1. Cu1 Hf1 In1 Pd1 (space group F-43m, No. 216), point defect Au_Pd, substituted fraction x = 1/8: r²SCAN lattice parameter along the a axis 6.471 Å, ⟨d_NN⟩ (dopant site, 8-fold coordination) 2.832 Å, change in cell volume per atom 0.622 %
2. Ag1 Au5 (space group P-6m2, No. 187), point defect Ga_Au (site 3 of 3), 5% Ga doping: r²SCAN (remark: doubtful: the k-mesh, or the interpolation on it, may be too coarse) density of states within about 0.4 eV of the Fermi energy 0.318 states/eV per atom
3. CoNiCu3 (space group I4mm), (110) surface, 3.5 Å film: r²SCAN magnetization M 0.55 μ_B/atom
4. Ga1 Ge1 La1 Rh2 (space group I4mm, No. 107), point defect Al_Ga, substituted fraction x = 1/5: HSE06 density of states within about 0.4 eV of the Fermi energy 0.381 states/eV per atom
5. ordered In0.25Ga0.375Al0.375Sb (space group P1, No. 1), neutral point defect Ga_In (site 1 of 2), 32 atoms per supercell: HSE06 calculated widest band gap in the vicinity of the Fermi level 0.766 eV, calculated occupied-unoccupied gap 0.766 eV
6. Ge2 La3 Pd1 Sn3 (space group P-62m, No. 189): r²SCAN density of states within about 0.2 eV of the Fermi energy 0.535 states/eV per atom
7. V4 W5 (space group I4/mmm, No. 139), neutral vanadium antisite on the W site (14-fold site), 27 atoms per supercell: r²SCAN average outward movement of the atoms coordinating the defect site -0.013 Å, maximum displacement of a host atom from its unrelaxed position 0.020 Å
8. Co1 Ge1 Mn1 (space group P-62m, No. 189): HSE06 density of states within about 0.2 eV of the Fermi energy 0.155 states/eV per atom, near-E_F spin polarization 95.72 %, largest on-site spin moment 3.832 μ_B [expt.: Co1 Ge1 Mn1 (hexagonal Ni2In-type, P63/mmc): ordered moment = 2.4 μB (for Mn, NMR)]
9. B2 VRu (space group Pm-3m, No. 221), (110) facet, t_film = 4.2 Å: r²SCAN γ_surf 2.43 J m-2
10. Ge2 La1 Pt1 (space group Cmcm, No. 63), (001) facet, t_film = 11.0 Å: SG4 electron work function 3.74 eV
11. TaNb7P8 (space group Amm2), neutral Nb vacancy (site 3 of 5), 32-atom cell, from the pure elements: SevenNet-l3i5+D3(BJ) (machine-learned potential) E_form 3.65 eV
12. Mg2 Pd5 Y1 (space group I4/mmm, No. 139), neutral point defect N_i, 32 atoms per supercell: rev-vdW-DF2 density of states within about 0.4 eV of the Fermi energy 0.311 states/eV per atom
13. monoclinic dibarium titanate, point defect Bi_Ba (8-fold site), substituted fraction x = 1/8: optB88-vdW net spin magnetisation per cell 1 μ_B, largest on-site spin moment 0.586 μ_B
14. As5 Co3 La3 Ni3 P1 (space group Cmme, No. 67), small pair separation: r²SCAN shortest P–P distance 2.964 Å
15. P1 Se1 Si1 Te1 Y4 (space group P2/m, No. 10): HSE06 enthalpy of formation -1.67 eV/atom
16. Co9 Mo1 Ta2 (space group P-3m1, No. 164), (0001) facet, t_film = 6.2 Å: PBEsol+SOC magnetization M 0.53 μ_B/atom
17. In2 N6 Sc3 Y1 (space group P-3m1, No. 164), neutral point defect Sc_In, 36-atom host supercell, chemical potentials taken from the elemental phases: r2SCAN+D3(BJ)-ATM E_form -4.41 eV
18. Sc4IrCo2 (space group R-3m), neutral Ir-on-Sc antisite (11-fold site), 28-atom cell: r²SCAN density of states within about 0.4 eV of the Fermi energy 0.617 states/eV per atom
19. Ba2In5Al3 (space group P-4m2), neutral Al vacancy (5-fold site), 30-atom cell, from the pure elements: LDA (remark: doubtful: it includes the strain energy of another functional's geometry) E_form 0.97 eV
20. CdSn4Te5 (space group I4), (110) surface, 7.0 Å film: HSE12s calculated lowest direct bandgap 1.212 eV
21. Mo2 Pt5 Rh2 (space group C2/m, No. 12), (100) facet, t_film = 8.2 Å: HSE06 electron work function 4.95 eV
22. Ba1 Ca2 P2 (space group P-3m1, No. 164), (10-11) facet, t_film = 7.2 Å: vdW-DF2 E_vac − E_CBM 2.38 eV
23. F1 Mn1 Se1 (space group P3m1, No. 156): rVV10 density of states within about 0.2 eV of the Fermi energy 0.375 states/eV per atom, mean magnitude of the group velocity on the Fermi surface 2.817 10⁵ m/s, near-E_F spin polarization 99.74 %, G_Hill 9.90 GPa, modulus of elasticity (Hill average) 27.27 GPa, elastic stiffness c11 83.84 GPa
24. In3 N6 Sc2 Y1 (space group P4/mmm, No. 123), neutral point defect V_Sc, 48-atom host supercell, chemical potentials taken from the elemental phases: SevenNet-0 (machine-learned potential) E_form 4.73 eV